Calculated properties

DFT (PBEsol) predicts that Cs2CdGeO4 in I-4 (remark: doubtful) has a reciprocal of the direction-averaged inverse hole effective mass of 2.668 m_0. rev-vdW-DF2 gives 3R-S<sub>2</sub>W in R3m (+3% shear strain between [1-100] and [11-20]) a reciprocal of the direction-averaged inverse hole effective mass of 0.677 m_0, a strain energy of 4.751 meV per atom and a shear stress of 2.818 GPa. In the lab, S2W (single layer, P63/mmc) shows a hole mass of 0.39 m_e (monolayer, film, 300 K, parabolic fit of ARPES bands). r2SCAN+D3(BJ) predicts that Cs<sub>2</sub>O in R-3m has a reciprocal of the direction-averaged inverse hole effective mass of 2.816 m_0. r2SCAN+D3(BJ) gives C<sub>2</sub>I<sub>4</sub>O<sub>2</sub>Pt<sub>2</sub> in C2/c (at 2 GPa) (remark: doubtful) a reciprocal of the direction-averaged inverse hole effective mass of 1.667 m_0. TM predicts that Tl2SeCl4Br2 in I4/mmm (+3% biaxial strain in the (001) plane, other dimensions held) has a reciprocal of the direction-averaged inverse hole effective mass of 2.091 m_0. DFT-LDA gives CCl<sub>6</sub>OTl<sub>4</sub> in R3m a reciprocal of the direction-averaged inverse hole effective mass of 1.040 m_0. hybrid DFT (HSE06) gives F<sub>9</sub>GaSc<sub>2</sub> in P-3m1 (-2.4% uniaxial strain along [0001]) (remark: doubtful) a reciprocal of the direction-averaged inverse hole effective mass of 3.045 m_0. r2SCAN+D4 gives C<sub>14</sub>H<sub>8</sub>S<sub>2</sub> in P2<sub>1</sub>/c a reciprocal of the direction-averaged inverse hole effective mass of 2.827 m_0. TASK predicts that CH<sub>3</sub>F in P2<sub>1</sub>/c (remark: doubtful) has a reciprocal of the direction-averaged inverse hole effective mass of 3.197 m_0. DFT (r2SCAN) gives AlN in R3m a reciprocal of the direction-averaged inverse hole effective mass of 0.759 m_0. GLLB-SC predicts that BaFS in C2/m (remark: doubtful) has a reciprocal of the direction-averaged inverse hole effective mass of 2.991 m_0. rev-vdW-DF2 gives GeO<sub>5</sub>Sc<sub>2</sub>Zn in P3m1 a reciprocal of the direction-averaged inverse hole effective mass of 2.068 m_0 and a median optical transition energy of 6.061 eV.